Calculated properties

| Crystal | Symmetry | Case | experiment | Theory | Electron affinity [eV] |
|---|---|---|---|---|---|
| TiO₂ (010) surface | Pnma | 3.8 Å film | TiO2 (rutile, P42/mnm): electron affinity 4 eV (single crystal, vacuum-reduced n-type, derived using Au work function 4.9 eV, Au Schottky barrier height) | GGA-PBEsol | 4.33 |
| Hf₂ZrSe₆ | C2/m | 2D sheet, 1 layer | - | PBE0@PBE | 4.30 |
| zinc-blende GaN | F-43m | (110) surface, 6.4 Å film | GaN (P63mc): electron affinity 4.1 eV | PBEsol+D3(BJ) | 4.33 |
| α-GeSe | Pnma | 2D sheet, 2 layers | GeSe (Pnma): electron affinity 4.27 eV (ionisation energy less the band gap) | LAK | 3.32 |